First-principles data

compound & symmetry & system & method & remark & result & measured \\
\hline
BaCaNi & P21/m & +2% uniaxial strain along [100] & r2SCAN+rVV10 & - & E(ε) − E(0) 0.562 meV per atom; uniaxial tensile stress (negative in compression) 0.255 GPa & - \\
MnCrB$_2$ & Amm2, No. 38 & - & TPSS & - & electronic DOS in a window of about ±0.2 eV centered on the Fermi energy 0.630 states/eV per atom; avg. Fermi velocity v$_F$ 2.771 10⁵ m/s; DOS spin polarization near E$_F$ 16.12 %; maximum local spin moment 1.891 μB & - \\
Ba$_2$Cu & C2/m, No. 12 & - & r²SCAN & - & atomic volume 40 Å³ per atom & - \\
TaWNb$_2$C$_4$ & P3m1, No. 156 & - & BLYP & - & electronic DOS in a window of about ±0.2 eV centered on the Fermi energy 0.647 states/eV per atom & - \\
Nb$_6$C$_2$ON$_3$ & Cm, No. 8 & (001) biaxial strain, ε = +2.4% & r²SCAN & - & length of lattice vector a 10.81 Å; unit cell dimension b 5.998 Å; cell length c 5.169 Å; volumetric mass density 7.326 g/cm³; mean nearest-neighbour (NN) spacing 2.097 Å; shortest bond length from C to its first coordination sphere 2.076 Å & - \\
Ag$_4$I$_3$Cl & Pm$\bar{3}$m, No. 221 & - & GGA-PBEsol & - & Hill shear modulus 13.19 GPa; VRH Young's modulus 36.30 GPa; ω$_{max}$(Γ) of the simulation cell 122.8 cm-1; Poisson's ratio (Voigt–Reuss–Hill average) 0.376; isotropic aggregate V$_P$ 3.092 km/s; shear sound speed (polycrystalline) 1.379 km/s & - \\
Ga$_2$Al$_2$BAs$_5$ & R3m, No. 160 & - & optB88-vdW & - & calculated electronic band gap 0.3 eV & - \\
SnSi$_5$ & P3m1, No. 156 & - & DFT-LDA & - & C44 49.05 GPa; Poisson's ratio (Voigt–Reuss–Hill average) 0.239; theoretical Vickers hardness (H$_v$, empirical model) 7.932 GPa; isotropic aggregate V$_P$ 6.786 km/s; shear sound speed (polycrystalline) 3.972 km/s; Debye temperature (elastic) 471.3 K & - \\
TiAuZn$_4$ & P6/mmm, No. 191 & - & SevenNet-0 (machine-learned potential) & - & Hill shear modulus 30.61 GPa; VRH Young's modulus 85.00 GPa; C11 187.4 GPa; C12 116.5 GPa; C13 89.64 GPa; C33 180.6 GPa & - \\
ZnP$_2$ & P6$_3$/mmc, No. 194 & - & GGA-PBEsol & without LO-TO splitting & ω$_{max}$(Γ) 398 cm-1 & - \\
Co$_4$Ni & Immm, No. 71 & - & GGA-PBEsol & - & total magnetic moment per atom 1.4 μB/atom & - \\
BeZnS2 & P-4m2 & - & DFT-LDA & - & calculated electronic band gap 2.9 eV & - \\
4H-SnS$_2$ & - & - & rVV10 & - & calculated E$_g$^dir 1.203 eV & SnS2 (P-3m1): smallest direct gap = 2.88 eV (optical measurement) \\
MgCd$_3$Zn$_3$S$_7$ & R3m, No. 160 & - & GGA-PBEsol & - & direction-averaged hole mass m$_h$ (harmonic mean) 0.424 mₑ; Hill shear modulus 22.43 GPa; VRH Young's modulus 60.44 GPa; C11 99.62 GPa; C12 48.02 GPa & - \\
B$_7$NAs$_6$ & R3, No. 146 & - & r²SCAN & - & low-frequency dielectric constant 10 & - \\
PNO & P3$_2$, No. 145 & - & MS1 & - & calculated electronic band gap 6.1 eV & - \\